Simulation summary

Compound, Space group, Case, lab value, Method, Remark, Result
tetragonal AgGaRe2, "P4/mmm, no. 123", -, -, PBEsol, -, volume 15 Å³/atom
orthorhombic B4Mn, "Pnnm, no. 58", spins ferromagnetic, -, LDA, doubtful: it includes the strain energy of another functional's geometry, formation energy -0.3 eV/atom
diamond cubic Si, -, -, "volume 20.02 Å³/atom (298 K, diffraction)", GFN1-xTB (tight binding), -, volume 22 Å³/atom
CuAu-I ordered InGaAs2, P-4m2, -, -, PBE, doubtful, shear modulus (Hill average) 28.91 GPa; Young's modulus (Hill average) 73.53 GPa; elastic constant C11 93.59 GPa; elastic constant C12 27.04 GPa; elastic constant C13 39.54 GPa; elastic constant C33 83.58 GPa
hexagonal CuNSr, "P6_3/mmc, no. 194", -, -, r²SCAN, -, formation energy -0.2 eV/atom
trigonal Al3AsPSb, "P3m1, no. 156", on the lattice of Ga3PAsSb, -, MACE-MPA-0 (machine-learned potential), -, bulk modulus 65 GPa
rhombohedral AlInO3, "R3c, no. 161", -, -, PBEsol, -, elastic constant C13 92.36 GPa; elastic constant C33 250.9 GPa; elastic constant C44 93.60 GPa; Poisson's ratio (Hill average) 0.263; longitudinal speed of sound in a polycrystal 7.164 km/s; transverse speed of sound in a polycrystal 4.061 km/s
MgCd7Se3Te5, Cm, -, -, PET-OMAD-S (machine-learned potential), -, formation energy -0.5 eV/atom
cubic BaTiO3, Pm-3m, +0.8% biaxial strain in the (001) plane, "unstrained BaTiO3 (cubic, Pm-3m): density 6.02 g/cm³", r²SCAN, -, density 6.015 g/cm³; mean distance to the nearest neighbour 2.165 Å; shortest distance from Ba to its first shell of neighbours 2.828 Å; longest distance from Ba to its first shell of neighbours 2.847 Å; strain normal to the (001) plane -0.564 %
ZnCl2, R-3m, -, -, LDA, -, shear modulus (Hill average) 16.34 GPa; Young's modulus (Hill average) 42.28 GPa; elastic constant C11 92.92 GPa; elastic constant C12 31.56 GPa; elastic constant C13 14.32 GPa
hexagonal NbSSe, "P-6m2, no. 187", -, -, PBE+D3(BJ), -, volume 20 Å³/atom
orthorhombic MgO4Zn3, "Pmm2, no. 25", +0.75% biaxial strain in the (001) plane, -, PBE, without LO-TO splitting, highest zone-center phonon frequency 530 cm-1
Sr2TiPbO6, P4/mmm, -, -, PBE, -, elastic constant C33 251.2 GPa; elastic constant C44 69.71 GPa
monoclinic Ge2MoPd, "P2_1, no. 4", -, -, PET-OMat-S (machine-learned potential), -, bulk modulus 144 GPa
TiMoS4, P-6m2, -, -, PBE+D3(BJ), doubtful, density of states within about 0.2 eV of the Fermi level 0.204 states/eV per atom
monoclinic Se6SnTiW, "Cm, no. 8", -, -, PBE+D3(BJ), -, volume 22 Å³/atom